Computed values

With MACE-MPA-0 (machine-learned potential), we obtain for RuNiAg₂ (R3m, no. 160) a modulus of rigidity (Hill average) of 47.64 GPa, a polycrystalline Young's modulus (Hill) of 127.6 GPa, an elastic tensor component C11 of 240.2 GPa, an elastic tensor component C12 of 112.2 GPa, an elastic tensor component C13 of 73.09 GPa and an elastic tensor component C33 of 203.0 GPa.

Calculations on HfMo₃N₄ (P-3m1, no. 164) (biaxially strained by -3% in the (0001) plane) with DFT (PBEsol) yield a density of states N(E) averaged over approximately E_F ± 0.2 eV of 0.344 states/eV per atom, an energy difference ΔE with respect to the unstrained lattice of 39.53 meV/atom and an average in-plane stress (σ_xx + σ_yy)/2 (tensile > 0) of -21.78 GPa.

With r2SCAN meta-GGA, we obtain for Fe₃NiB₂ (Cmcm, no. 63) (biaxially strained by -2% in the (001) plane) a cell volume per atom of 8.8 A^3/atom.

Experiment gives unstrained InAs (cubic, F-43m) a band gap of 0.36 eV (300 K). Calculations on InAs (ε_[111] = +1%, uniaxial) with HSEsol yield a calculated energy band gap of 0.30 eV.

With GW (G0W0@PBE), we obtain for GaAl3AsSb3 (Cm) a calculated energy band gap of 1.15 eV.

In experiments on WSe2 (P63/mmc) at ambient pressure, the band gap is 1.16 eV (single crystal, indirect, photocurrent spectroscopy). Calculations on 2H-WSe₂ (P6₃/mmc, no. 194) (at 1.5 GPa) with GW (G0W0@PBE) yield a calculated energy band gap of 1.12 eV.

With DFT (PBE), we obtain for α-MnTe (P6₃/mmc, no. 194) (biaxially strained by -2% in the (0001) plane) a magnetic moment per atom of 0.00 μB per atom.

Calculations on CaCd2AsBi (P3m1) with PET-OMAD-S (machine-learned potential) yield a wavenumber of the lowest-lying optical phonon at the Brillouin zone centre (negative if imaginary) of 46.90 cm-1.

Calculations on Ag₂ZnHgAs₂S₆ (P1, no. 1) (with the lattice vectors of Ag₂CdHgAs₂S₆) with DFT (PBEsol) yield an electron band mass of 0.52 m₀.

With DFT (PBEsol), we obtain for In₂GaAlO₆ (R3, no. 146) (biaxially strained by -1.2% in the (0001) plane) an energy difference ΔE with respect to the unstrained lattice of 4.219 meV/atom and an average in-plane stress (σ_xx + σ_yy)/2 (tensile > 0) of -4.950 GPa.

Calculations on Mg₃CdS₃Se (Amm2, no. 38) with PET-MAD-S 1.6 (machine-learned potential) yield an incompressibility of 56 GPa.

In the lab, ZrSiTe (P4/nmm) shows a volume of 21.66 Å³/atom (295 K, diffraction). With optB88-vdW, we obtain for ZrSiTe (P4/nmm) a cell volume per atom of 23.2 A^3/atom.

Calculations on ScCo₆InN₂ (P4/mmm, no. 123) (biaxially strained by -2% in the (001) plane) with PET-OMat-S (machine-learned potential) yield an energy difference ΔE with respect to the unstrained lattice of 9.277 meV/atom and an average in-plane stress (σ_xx + σ_yy)/2 (tensile > 0) of -6.817 GPa.

Calculations on ordered Sn₀.₅Si₀.₅O₂ (C222₁, no. 20) with DFT (PBE) yield a cell volume per atom of 17.4 A^3/atom.

Calculations on Fe₂Co₂N (P4/mmm, no. 123) with LAK yield a magnetic moment per atom of 1.82 μB per atom.

Calculations on skutterudite NiSb₃ with DFT (PBEsol) yield a density ρ of 7.445 g/cm^3, an average nearest-neighbor distance of 2.547 Å, an a-axis lattice constant of 9.112 Å and a mean bond length between the Ni site and its 6 nearest neighbours of 2.547 Å.

With LDA+SOC, we obtain for bcc Ta a density of states N(E) averaged over approximately E_F ± 0.2 eV of 1.432 states/eV per atom and an average band velocity magnitude at E_F of 5.691 10⁵ m/s.

With WC, we obtain for WRuN₂ (P6₃/mmc, no. 194) (remark: doubtful: it includes the strain energy of another functional's geometry) an enthalpy of formation of -0.02 eV/atom.

With r2SCAN meta-GGA, we obtain for Sn₂Si₄CGe₅ (Cm, no. 8) (at 6 GPa) an a-axis lattice constant of 20.12 Å, a length of lattice vector b of 3.788 Å, a lattice constant c of 6.703 Å, a density ρ of 4.998 g/cm^3, an average nearest-neighbor distance of 2.266 Å and a distance from tin to the closest atom in its first coordination shell of 2.208 Å.

When CdTe (F-43m) is measured, the volume is 34.01 Å³/atom (diffraction). Calculations on CdTe with PET-MAD-S 1.6 (machine-learned potential) yield a cell volume per atom of 35.2 A^3/atom.

Calculations on CdZn₂O₃ (P6₃mc, no. 186) (ε_[0001] = +0.8%, uniaxial) with PET-OMAD-S (machine-learned potential) yield an energy difference ΔE with respect to the unstrained lattice of 0.336 meV/atom and a uniaxial stress (tension positive) of 1.068 GPa.

Calculations on PtPdTe₂Se₂ (Pm, no. 6) (ε_[010] = +2.4%, uniaxial) with MACE-MPA-0 (machine-learned potential) yield a cell volume per atom of 23.6 A^3/atom.

Calculations on VW2 (Fmmm) (-1.6% biaxial strain in the (001) plane) with DFT (PBEsol) yield a cell volume per atom of 14.6 A^3/atom.

Calculations on CoCuSn2 (P-6m2) with PET-OMat-S (machine-learned potential) yield a wavenumber of the lowest-lying optical phonon at the Brillouin zone centre (negative if imaginary) of 72.39 cm-1.

Calculations on SnCdTe₂ (R-3m, no. 166) with HSE03 yield a calculated energy band gap of 0.00 eV.

With DFT (PBE), we obtain for In₂NP (P-4m2, no. 115) a modulus of rigidity (Hill average) of 35.57 GPa, a polycrystalline Young's modulus (Hill) of 93.16 GPa, an elastic tensor component C11 of 141.5 GPa, an elastic tensor component C12 of 39.92 GPa, an elastic tensor component C13 of 65.45 GPa and an elastic tensor component C33 of 109.4 GPa.

With DFT (PBEsol), we obtain for KScTi₂O₆ (Pmm2, no. 25) a distance from K to its farthest first-shell neighbor of 3.138 Å.

Calculations on WMoSe2Te2 (P-6m2) (-2.25% biaxial strain in the (0001) plane) with r2SCAN+D3(BJ) (remark: doubtful) yield an orientationally averaged electronic relative permittivity ε_r,∞ of 14.58.

Calculations on Na₃Ca₂Cl₇ (I4/mmm, no. 139) with mBJ yield a calculated energy band gap of 6.44 eV.

Calculations on CsCl-type AuMg (ε_[001] = +2.4%, uniaxial) with DFT (PBEsol) yield a calculated energy band gap of 0.00 eV.

When Ag3SI (α, Im-3m) is measured, the optical gap is 1.47 eV (298 K, quenched, photoacoustic spectroscopy). Calculations on γ-Ag₃SI with DFT (PBEsol) yield a calculated smallest direct gap of 0.763 eV.

In experiments on GeO2 (P42/mnm), the band gap is 4.68 eV (rutile). With WC, we obtain for rutile GeO₂ (P4₂/mnm, no. 136) a calculated energy band gap of 1.12 eV.